Computed values

We ran SevenNet-l3i5 (machine-learned potential) on HfZr2SiN2 (space group #38) (remark: without LO-TO splitting) and found that its highest phonon wavenumber at q = 0 (without LO–TO splitting) is 545 1/cm.
When Sc5Al2N7 (space group #12) is calculated with PBEsol, the shortest N–neighbor distance in the first coordination shell is 2.109 Å and the longest N bond length in the first coordination shell is 2.246 Å.
We ran rev-vdW-DF2 on Bi2AuAlSe5 (space group #156) (remark: doubtful) and found that its DOS within ~0.2 eV of E_F is 0.164 states/eV per atom.
When Y2Mn2N3Cl3 (space group #187) is calculated with PET-OMat-S (machine-learned potential), the elastic stiffness c44 is 13.11 GPa.
When fcc Ni is calculated with PBE, the magnetization M is 0.6 μ_B/atom. Experimentally, it has a saturation moment per atom of 0.61 μB (fcc, 0 K).
We ran PBE on BiScN2 (space group #12) and found that its avg. NN distance at the Bi site (6 neighbors) is 2.537 Å.
We ran MACE-MPA-0 (machine-learned potential) on NaTi2CAs (space group P4mm) (on the lattice of NaTi2CP) (remark: without LO-TO splitting) and found that its highest phonon wavenumber at q = 0 (without LO–TO splitting) is 483 1/cm.
When Ga4SbP3As2 (space group Cm) (-2% biaxial strain in the (001) plane) is calculated with GFN1-xTB (tight binding), the E_strained − E_unstrained is 4.320 meV per atom and the direction-averaged in-plane stress σ_ip (positive for tension) is -1.504 GPa.
When Cd3Mg4O7 (space group #44) is calculated with r²SCAN, the longest Cd bond length in the first coordination shell is 2.221 Å.
When InPS2 (space group #187) is calculated with r²SCAN (remark: doubtful: it includes the strain energy of another functional's geometry), the formation energy per atom is 0.2 eV atom⁻¹.
When In4Ga3AlN8 (space group #6) is calculated with PET-OMAD-S (machine-learned potential) (remark: without LO-TO splitting), the highest phonon wavenumber at q = 0 (without LO–TO splitting) is 692 1/cm.
When PtNiAl3 (space group #156) (+1.6% strain applied along the [1-100] axis) is calculated with MACE-MPA-0 (machine-learned potential), the E_strained − E_unstrained is 2.024 meV per atom and the stress along the uniaxial loading direction (positive for tension) is 2.660 GPa.
We ran PBE on ordered Cd0.5Zn0.5O (space group #26) (uniaxial strain ∥ [100]: +1.5%, transverse dimensions constant) and found that its mean distance to the closest neighbouring atom is 2.066 Å, its shortest Cd–neighbor distance in the first coordination shell is 2.222 Å and its longest Cd bond length in the first coordination shell is 2.265 Å.
We ran PBE on ordered Zr0.4Ti0.6N (space group #139) (+1.5% isotropic strain within the (001) plane) and found that its DOS within ~0.2 eV of E_F is 0.451 states/eV per atom, its E_strained − E_unstrained is 8.727 meV per atom and its direction-averaged in-plane stress σ_ip (positive for tension) is 8.068 GPa.
We ran EAM (force field) on Al3Fe (space group #221) and found that its polycrystalline longitudinal elastic wave velocity v_l is 6.965 km/s, its S-wave velocity of the polycrystalline material is 3.553 km/s and its θ_D^el is 474.9 K.
When ordered Ta1.5Nb1.5Si2 (space group #38) (+0.8% isotropic strain within the (001) plane) is calculated with PBE, the longest Ta bond length in the first coordination shell is 2.707 Å and the strain perpendicular to the (001) plane is -0.578 %.
We ran PET-MAD-S 1.6 (machine-learned potential) on MoSiC2 (space group #156) (+2% isotropic strain within the (10-10) plane) and found that its E_strained − E_unstrained is 11.56 meV per atom and its direction-averaged in-plane stress σ_ip (positive for tension) is 8.029 GPa.
We ran MACE-MPA-0 (machine-learned potential) on CoNi3GeSi3 (space group #6) and found that its bulk modulus B_0 is 164 GPa.
We ran revPBE on Hg4TeSeS2 (space group #8) and found that its mean atomic volume is 31 A^3/atom.
When spinel ZnIn2O4 (space group #227) is calculated with GLLB-SC, the computed bandgap is 2.9 eV.
We ran MACE-MPA-0 (machine-learned potential) on half-Heusler ZrCoBi (-1.5% strain applied along the [001] axis) and found that its mean atomic volume is 20 A^3/atom.
We ran SevenNet-l3i5 (machine-learned potential) on CuO2 (space group #227) and found that its mean atomic volume is 12 A^3/atom. Experimentally, CuO2 (Fmmm) has a volume of 18.93 Å³/atom (diffraction).
We ran PBE+D3(BJ) on MoWS2Se2 (space group #187) (-0.75% isotropic strain within the (0001) plane) and found that its m_e* is 0.48 m₀.
When LuMn6Sn6 (space group #191) (at the lattice parameters of LuRe6Sn6) is calculated with r²SCAN, the DOS within ~0.4 eV of E_F is 0.661 states/eV per atom, the near-E_F spin polarization is -42.21 % and the max. atomic spin moment m_s is 3.465 μB. In experiments on unstrained LuMn6Sn6 (P6/mmm), the ordered moment is 2.15 μB (for Mn, 2 K, neutron diffraction).